## MgSc2O4 (Fd-3m, #227)
DD-RSH-CAM results
calculated band gap: 7.63 eV

## Ca3BiO6 (R-3)
DFT (r2SCAN) results
calculated band gap: 0.00 eV

## Al2GeTe (I-42d, #122)
hybrid DFT (HSE06) results
calculated band gap: 1.64 eV

## Pt3Bi2Se2 (I2_13, #199)
DFT (r2SCAN) results
calculated band gap: 0.00 eV

## Ta2Co (I4/mcm, #140)
DFT (r2SCAN) results
calculated band gap: 0.00 eV
measured: band gap 0 eV (C16, a metal, no gap)

## Sc3Zr2N4 (R-3m, #166)
DFT (r2SCAN) results
calculated band gap: 0.00 eV

## Cu2BeGeS4 (I-4, #82)
hybrid DFT (HSE06) results
calculated band gap: 2.20 eV

## scheelite-type AgTcO4 (I4_1/a, #88)
hybrid DFT (HSE06) results
calculated band gap: 2.55 eV

## LaAgOS (P4/nmm, #129)
hybrid DFT (HSE06) results
calculated band gap: 2.36 eV

## Bi5O7(NO3) (P2_1/c, #14)
hybrid DFT (HSE06) results
calculated band gap: 3.91 eV

## Ga5As3Se3 (Pmm2, #25)
DD-r²SCANH with spin-orbit coupling results
calculated band gap: 1.51 eV
measured: Ga2.5As1.5Se1.5 (alloy, sphalerite, F-43m): band gap 1.6 eV (conductivity and Hall vs temperature)

## GaAl4Sb5 (Imm2)
DD-r²SCANH with spin-orbit coupling results
calculated band gap: 1.44 eV
measured: Al0.8Ga0.2Sb (alloy, F-43m): band gap 1.49 eV (300 K, cast ingot, p-type 8.6e17 to 2.8e18 cm-3, optical)

## BaSi2O5 (C2/c, #15)
r²SCAN0 results
calculated band gap: 7.67 eV

## LuAlO3 (Pnma)
DD-r²SCANH with spin-orbit coupling results
calculated band gap: 9.15 eV

## cubic Y2O3 (Ia-3)
r²SCANh results
calculated band gap: 5.49 eV
measured: band gap 5.6 eV (approximate)

## pyrochlore Nd2Hf2O7
hybrid DFT (HSE06) results
remark: 4f levels left out
calculated band gap: 5.51 eV
measured: band gap 5.0 eV (single crystal, ultraviolet absorption)

## rock-salt BaTe (Fm-3m)
hybrid DFT (HSE06) results
calculated band gap: 2.33 eV

## KNO3 (R3m, #160)
hybrid DFT (HSE06) results
calculated band gap: 5.04 eV

## gamma-ZrH (P4_2/mmc, #131)
DFT (r2SCAN) results
calculated band gap: 0.00 eV

## K3NaFe2O8 (P-3m1, #164)
r²SCAN+U+rVV10 results
calculated band gap: 2.06 eV

## Hf2PbC MAX phase
DFT (r2SCAN) results
calculated band gap: 0.00 eV

## Ag2GeSeS2 (Cmc2_1, #36)
hybrid DFT (HSE06) results
calculated band gap: 1.45 eV

## Cd2Ga2O5 (R3m)
DFT (r2SCAN) results
calculated band gap: 0.44 eV

## PbB2Se4 (I422, #97)
hybrid DFT (HSE06) results
calculated band gap: 2.49 eV